DFT results

Mo1 Ta1 (Cmmm, No. 65), +2.25% equibiaxial strain in (100), other strain components zero by EAM (force field) (remark: without LO-TO splitting) → highest optical phonon frequency at Γ 203 cm^-1
O6 Si2 Ti1 (C222, No. 21), -0.8% uniaxial strain parallel to [010] by DFT (PBE) → average volume per atom 16.0 Å3/atom
Co3 Pd1 Pt3 Zn1 (P4mm, No. 99) by DFT (PBEsol) → ΔEf -0.16 eV per atom
B1 N2 Sc1 (P3m1, No. 156) by vdW-DF → average volume per atom 10.6 Å3/atom
Ga1 In1 S1 Te1 (Fmmm, No. 69), under 4 GPa pressure by LAK → computed energy gap 0.00 eV
Ca1 Ge2 O6 Sr1 (P4/mmm, No. 123) by DFT (PBE) → Hill-averaged shear modulus GH 114.8 GPa, Hill-averaged Young's modulus 278.3 GPa, elastic tensor component C11 283.9 GPa, elastic tensor component C12 101.7 GPa, elastic tensor component C13 98.15 GPa
Cl1 Ga2 Sb1 (P-6m2, No. 187) by rev-vdW-DF2 → volumetric mass density 4.335 g/cm3, mean NN distance 2.619 Å, a-axis length 3.657 Å, length of lattice vector c 19.62 Å, average Ga-site bond length (first coordination sphere) 2.658 Å
Al3 Ga2 In1 N6 (Cm, No. 8), +1.5% uniaxial strain parallel to [100] by DFT (PBEsol) → distance from gallium to the furthest atom in its first coordination sphere 1.981 Å, mean transverse strain ε_trans -0.378 %
Ga2 S5 Sn2 (P-3m1, No. 164) by DFT-LDA (remark: without LO-TO splitting) → highest optical phonon frequency at Γ 308 cm^-1
Ca1 Mn2 O6 Y1 (Pmn2_1, No. 31) by PBE+U → ΔEf -2.79 eV per atom
As1 P1 Sn1 Zn1 (I2_12_12_1, No. 24) by MACE-MPA-0 (machine-learned potential) → lowest optical phonon frequency at Γ (imaginary shown as negative) 76.27 cm^-1
O4 Ti1 W1 (P2_1/c, No. 14), +1% uniaxial strain parallel to [100] by DFT (PBE) → average volume per atom 11.2 Å3/atom
half-Heusler TiCoSb, under 2 GPa pressure by r2SCAN meta-GGA (remark: without LO-TO splitting) → highest optical phonon frequency at Γ 268 cm^-1; vs observed: TiCoSb (half-Heusler, F-43m) at ambient pressure: highest zone-centre phonon 264 cm⁻¹ (300 K, Raman spectroscopy)
S5 Ta1 V1 (P2_1/m, No. 11) by DFT (PBEsol) → ΔEf -0.59 eV per atom
In1 Mg14 Zn1 (Amm2, No. 38) by PET-OMat-S (machine-learned potential) → compression modulus 34 GPa
F4 K1 Y1 (R-3m, No. 166), strained +1.5% in shear between [0001] and [1-100] by DFT-LDA → E_strain 0.289 meV/atom, shear component of the stress tensor 0.489 GPa
In1 Sb1 Te3, two-dimensional structure by DFT (PBE) → electron work function 5.17 eV
Ge1 Pt2 Si1 (Pmc2_1, No. 26), (001) in-plane biaxial strain of +1% by DFT (PBE) → average volume per atom 16.4 Å3/atom
alpha-Mg3Sb2, +1.6% uniaxial strain parallel to [0001] by DFT (PBEsol) → average volume per atom 26.1 Å3/atom; vs observed: unstrained Mg3Sb2 (P-3m1): volume 26.18 Å³/atom (diffraction)
Mn1 Se3 Y1 (P6_3/mmc, No. 194) by DFT (PBEsol) → total magnetic moment per atom 0.80 μ_B/atom
HfZr2N3 (P-3m1) by PET-OMat-S (machine-learned potential) → compression modulus 234 GPa
Se1 Te3 V1 W1 (P3m1, No. 156) by rev-vdW-DF2 → total magnetic moment per atom 0.14 μ_B/atom
Li2CdZnP2 (R3m), +1% biaxial strain in the (0001) plane by DFT (PBEsol) → average volume per atom 17.1 Å3/atom
Te2 Zr1, two-dimensional structure, keeping the TiTe2 lattice by PBE+SOC → D(E) averaged from about 0.2 eV below to about 0.2 eV above EF 0.414 states/eV per atom
Al2TaNbO8 (Pnc2), +1.5% biaxial strain in the (100) plane by HSE06@PBE → computed energy gap 4.89 eV
layered Li2MnO3 by mBJ → directionally averaged hole effective mass (harmonic mean) 2.894 m0, maximum local spin moment 2.560 Bohr magnetons; vs observed: ordered moment 2.345 μB (for Mn, 6 K, neutron powder diffraction)
Ni1 Ru1 (P-3m1, No. 164) by DFT (PBEsol) → ΔEf 0.10 eV per atom
Ge1 S1 Se1 Zn1 (P-6m2, No. 187), under 6 GPa pressure by rev-vdW-DF2 → average volume per atom 22.5 Å3/atom
D03 Fe3Ga (Fm-3m, No. 225), keeping the Fe3Al lattice by DFT (PBEsol) → total magnetic moment per atom 1.53 μ_B/atom
Ag1 Bi1 Cl4, two-dimensional structure, +1% uniaxial strain along the shortest lattice vector by DFT (PBE) → IP 6.58 eV
Ni3 Pt1 (P2/m, No. 10) by DFT (PBE) → D(E) averaged from about 0.2 eV below to about 0.2 eV above EF 1.376 states/eV per atom, mean Fermi velocity ⟨vF⟩ 2.733 10⁵ m/s, spin polarization P close to the Fermi level -57.21 %, maximum local spin moment 0.709 Bohr magnetons
Ge1 Si3 Ti1 Zr1 (C2, No. 5) by DFT (PBE) → shortest Ti–X distance (X in the first shell) 2.654 Å, distance from titanium to the furthest atom in its first coordination sphere 3.344 Å